First-principles data

According to PET-OMAD-S (machine-learned potential), rhombohedral IGZO in R3m (-1.5% uniaxial strain along [0001]) has an atomic volume of 11.6 Å³ per atom.
At the SevenNet-0 (machine-learned potential) level, cubic dititanium carbide in Fd3̄m shows an atomic volume of 13.4 Å³ per atom.
At the MACE-MPA-0 (machine-learned potential) level, rhombohedral Hf₅C₂N₃ in R3̄m (+1.2% biaxial strain in the (0001) plane) shows an atomic volume of 12.1 Å³ per atom.
At the PBEsol level, cubic perovskite barium titanate (-1.2% biaxial strain in the (001) plane) shows an atomic volume of 12.3 Å³ per atom. Measurements on unstrained BaTiO3 (Pm-3m) find a volume of 13.61 Å³/atom (diffraction).
According to PBE, hexagonal CaMg₄Zr in P6̄m2 has an atomic volume of 25.0 Å³ per atom.
At the PBE level, tetragonal magnesium titanate in P4mm shows an atomic volume of 12.9 Å³ per atom. As measured, MgTiO3 (R-3) has a volume of 10.25 Å³/atom (diffraction).
According to PBEsol, trigonal InPN₂ in P3m1 has an atomic volume of 14.3 Å³ per atom.
At the PET-OMat-S (machine-learned potential) level, orthorhombic Mn₃CuAu₂Sn₂ in Amm2 (-1% uniaxial strain along [100]) shows an atomic volume of 17.0 Å³ per atom.
At the SevenNet-0+D3(BJ) (machine-learned potential) level, Sn5SiGe6 in P3m1 (-3% biaxial strain in the (11-20) plane) shows an atomic volume of 26.8 Å³ per atom.
At the MACE-MPA-0 (machine-learned potential) level, wurtzite magnesium telluride (+1.6% uniaxial strain along [0001]) shows an atomic volume of 34.7 Å³ per atom. Experimentally, unstrained MgTe (P63mc) has a volume of 32.42 Å³/atom (diffraction).
At the CHGNet 0.3.0 (machine-learned potential) level, VMoN2 in P-3m1 (-1.5% biaxial strain in the (0001) plane) shows an atomic volume of 9.3 Å³ per atom.
According to PBEsol, orthorhombic Ca₂OI₂ in Cmmm has an atomic volume of 27.2 Å³ per atom.
At the r²SCAN level, Tl2AuCuO2 in C2/m shows an atomic volume of 21.9 Å³ per atom.
At the LDA level, orthorhombic nickel monosilicide in Pnma shows an atomic volume of 11.5 Å³ per atom. In the lab, NiSi (Pnma) shows a volume of 12.10 Å³/atom (diffraction).
At the Stillinger-Weber (force field) level, cubic Zn₄Te₃Se in P4̄3m shows an atomic volume of 26.9 Å³ per atom.
According to MACE-MPA-0 (machine-learned potential), tetragonal Y₂InPb₅ in I4/mmm has an atomic volume of 28.5 Å³ per atom.
According to MACE-MPA-0 (machine-learned potential), tetragonal SrCaO₂ in P4/mmm has an atomic volume of 15.9 Å³ per atom.
At the PBE level, orthorhombic InTaSe₄ in Cmmm shows an atomic volume of 26.8 Å³ per atom.
At the PBEsol level, tetragonal RhCd₂ in P4/mmm (+0.8% biaxial strain in the (001) plane) shows an atomic volume of 20.6 Å³ per atom.
According to LDA, Hf4Zr3Sn in Pmm2 has an atomic volume of 21.1 Å³ per atom.
According to PET-OMat-S (machine-learned potential), wurtzite LiBr in P63mc has an atomic volume of 25.6 Å³ per atom. Experiment gives LiBr (Fm-3m) a volume of 20.81 Å³/atom (diffraction).
According to SevenNet-l3i5 (machine-learned potential), orthorhombic Ge₃ZrO₈ in Cmmm has an atomic volume of 10.2 Å³ per atom.
At the GFN1-xTB (tight binding) level, hexagonal InGa₃N₄ in P6̄m2 shows an atomic volume of 13.7 Å³ per atom.
According to PBE+D3(BJ), rhombohedral HfSSe in R3m (-2.4% uniaxial strain along [1-100]) has an atomic volume of 22.5 Å³ per atom.